Calculated properties

We ran DFT (r2SCAN) on monoclinic BeAl4S7 (#12) and found that its volume is 18 Å³/atom. We ran DFT (r2SCAN) on rhombohedral LiGaAlSiSb (#160) and found that its volume is 22 Å³/atom. When cubic Al3Si (#221) is calculated with DFT-PBEsol, the volume is 16 Å³/atom. When hexagonal TiNbN2 (#194) is calculated with DFT (r2SCAN), the volume is 10 Å³/atom. We ran DFT (r2SCAN) on trigonal Zr2MnCo4SnSb2 (#156) and found that its volume is 17 Å³/atom. We ran DFT (r2SCAN) on orthorhombic NaMgN (#62) and found that its volume is 13 Å³/atom. When triclinic RbCrTiV2O8 (#2) is calculated with r²SCAN+U, the volume is 11 Å³/atom. We ran r²SCAN+U on cubic HgFe2O4 (#227) and found that its volume is 12 Å³/atom. We ran DFT (r2SCAN) on cubic Sr4Ga4Al3Ge16 (#218) and found that its volume is 23 Å³/atom. When monoclinic SrW2O6 (#12) is calculated with r²SCAN+U, the volume is 14 Å³/atom. We ran DFT (r2SCAN) on rhombohedral Pt3In2S2 (#166) and found that its volume is 19 Å³/atom. When triclinic Na6Fe3(PO4)4 (#2) is calculated with r²SCAN+U, the volume is 11 Å³/atom. We ran r²SCANh on La2O2Te (I4/mmm) and found that its volume is 22 Å³/atom. Experimentally, it has a volume of 22.13 Å³/atom (diffraction). When cubic Y6Al2O (#225) is calculated with DFT-PBEsol, the volume is 23 Å³/atom. We ran DFT (r2SCAN) on tetragonal HgAl2SiSb4 (#121) and found that its volume is 30 Å³/atom. When rhombohedral Ba6Y2CoTa3O18 (#148) is calculated with r²SCAN+rVV10, the volume is 15 Å³/atom. When orthorhombic CuTa2O6 (#60) is calculated with r²SCAN+U, the volume is 11 Å³/atom. We ran DFT (r2SCAN) on cubic Fe2TiSb (#225) and found that its volume is 14 Å³/atom. When rhombohedral Li2Be2S3 (#166) is calculated with HSE06+D3, the volume is 15 Å³/atom. We ran rev-vdW-DF2 on monoclinic TaCOF7 (#8) and found that its volume is 15 Å³/atom. When cubic Ta6SnGe (#200) is calculated with DFT (r2SCAN), the volume is 18 Å³/atom. We ran DFT (r2SCAN) on tetragonal CaIrSi (#129) and found that its volume is 20 Å³/atom. We ran r²SCAN+rVV10 on hexagonal CaZnSnP2 (#186) and found that its volume is 23 Å³/atom. We ran DFT (r2SCAN) on tetragonal Si16BC14N (#111) and found that its volume is 10 Å³/atom. When rhombohedral HfGeS3 (#161) is calculated with r²SCAN+rVV10, the volume is 22 Å³/atom. When tetragonal Ca4NdO5 (#87) is calculated with DFT (r2SCAN), the volume is 14 Å³/atom. We ran DFT (r2SCAN) on tetragonal BaPd2CdSn (#129) and found that its volume is 25 Å³/atom. We ran r²SCAN+rVV10 on rhombohedral Mg2SeS (#166) and found that its volume is 19 Å³/atom. When orthorhombic Sc3ZnB5 (#63) is calculated with DFT (r2SCAN), the volume is 11 Å³/atom. When orthorhombic Li5Si2B12 (#63) (spin polarization neglected) is calculated with DFT (r2SCAN), the volume is 11 Å³/atom. We ran DFT (r2SCAN) on ReB2-type MnB2 (P63/mmc) and found that its volume is 8 Å³/atom. When MnB2 (P6/mmm) is measured, the volume is 7.93 Å³/atom (diffraction). We ran r²SCAN+U on monoclinic Na2NiHfO4 (#15) and found that its volume is 11 Å³/atom.